With r²SCAN, we obtain for PtSbAs (P213) a volume of 20.4 A^3/atom. With vdW-DF3-opt2, we obtain for a (1 0 0) slab of ordered Cd0.6Hg0.4Te (Imm2) (9.2 Å thick layer) (remark: doubtful: it includes the strain energy of another functional's geometry) an E_surf of 0.29 J m⁻². Calculations on ordered In0.25Al0.75P0.5As0.5 (Cm) with r²SCAN yield an average bond length from As to its 4 closest atoms of 2.481 Å. With r2SCAN+SOC, we obtain for a neutral Zr vacancy (V_Zr) in ZrTi2Al5 (C2/m) (32 atoms per supercell, pure elements as reference) (remark: doubtful: it includes the strain energy of another functional's geometry) an E_form of 3.02 eV. With HSE, we obtain for AlB2-type ScB2 an average DOS within approximately ±0.4 eV of the Fermi level of 0.219 states/eV per atom. With r²SCAN, we obtain for ScHfPd6 (P4/mmm) a volume of 15.7 A^3/atom. With optPBE-vdW, we obtain for SrCuZn3 (Cmcm) an average DOS within approximately ±0.2 eV of the Fermi level of 0.571 states/eV per atom. With r²SCAN, we obtain for Sb at the Pb position (Sb_Pb) (site 2 of 4) in Pb4SnSe4Te (Cm) (on 1 of 12 sublattice sites) a computed widest gap in the density of states around EF of 0.487 eV and a computed occupied-unoccupied gap of 0.000 eV. When undoped Pb4SnSe4Te (alloy, Fm-3m) is measured, the band gap is 0.14 eV (300 K, handbook value). Calculations on the (100) surface of RbMgAgTe2 (I-4m2) (11.2 Å film) with GGA-PBEsol yield an electron affinity χ of 3.02 eV. Calculations on the (010) surface of Sr2ZnGeN (P21/m) (9.4 Å film) with optB88-vdW (remark: doubtful: it includes the strain energy of another functional's geometry) yield an E_surf of 0.99 J m⁻². With HSE, we obtain for SrCa2Cu2 (Cc) an average DOS within approximately ±0.4 eV of the Fermi level of 0.540 states/eV per atom. With GGA-PBEsol, we obtain for the (001) surface of Nb3Ga2C (P4132) (3.5 Å film) an E_surf of 2.67 J m⁻².